Calculated properties

Crystal & Symmetry & System & Theory & Remark & Result & experiment \\
\hline
HfRh$_{5}$ & Cmmm, orthorhombic & biaxial ε$_{∥}$ = +1%, (001) plane & PET-OMAD-S (machine-learned potential) & - & strain-induced change in total energy 3.120 meV/atom; mean in-plane stress σ$_{∥}$ (positive = tensile) 3.469 GPa & - \\
Mn$_{2}$HfZr$_{2}$S$_{8}$ & C2/m, monoclinic & - & GGA-PBEsol & - & V/N 20.2 Å^3/atom & - \\
Mo$_{2}$IrPt$_{5}$ & Amm2, orthorhombic & biaxial ε$_{∥}$ = -1%, (001) plane & r²SCAN & - & distance from Mo to its farthest first-shell neighbor 2.792 angstrom; lattice strain Δd/d$_{0}$ of the (001) planes 0.920 % & - \\
CaSrCrSnO$_{6}$ & F$\bar{4}$3m, cubic & - & GGA-PBEsol & - & V/N 11.9 Å^3/atom & - \\
HgMn$_{6}$Te$_{7}$ & I$\bar{4}$m2, tetragonal & - & MS1 & - & net magnetization 2.14 μB per atom & - \\
CoNi$_{2}$PdGe$_{4}$ & Pm, monoclinic & same cell size and shape as CoPt$_{2}$PdGe$_{4}$ & GGA-PBEsol & - & density of electronic states g(E) within roughly 0.2 eV on either side of the Fermi level 0.419 states/eV per atom & - \\
SnGeSe2 & P4/mmm & - & RPA@r2SCAN & - & ΔE relative to the R$\bar{3}$m configuration 23.13 meV/atom & - \\
K$_{2}$InBr$_{4}$Cl & I4mm, tetragonal & - & r²SCAN & - & computed minimum direct band gap 3.187 eV & - \\
platinum (Pt) & Im$\bar{3}$m, cubic & - & WC & - & density of electronic states g(E) within roughly 0.2 eV on either side of the Fermi level 0.954 states/eV per atom; average v$_{F}$ 6.896 10⁵ m/s & - \\
UIr$_{2}$Si$_{2}$ & P4/nmm, tetragonal & - & GGA-PBEsol & not the ground state & cell length a 4.057 angstrom; cell length c 9.815 angstrom; ρ 13.95 g/cm^3; average nearest-neighbor distance 2.511 angstrom & a = 4.083, c = 9.825 Å (single crystal, 295 K, single-crystal XRD) \\
BeFeSi & I4mm & - & r²SCAN & - & ρ 5.392 g/cm^3; average nearest-neighbor distance 2.301 angstrom; cell length a 2.795 angstrom; cell length c 7.326 angstrom; average Fe-site bond length (10 nearest neighbors) 2.341 angstrom & BeFeSi (Γ): density 5.13 g/cm³ \\
Ga2TeS & P-6m2 & P3m1 order with 0% unlike pairs & vdW-DF3-opt1 & doubtful: it includes the strain energy of another functional's geometry & relative energy vs. the P$\bar{3}$m1 ordering with 0% heteroatomic pairs -0.113 meV/atom & - \\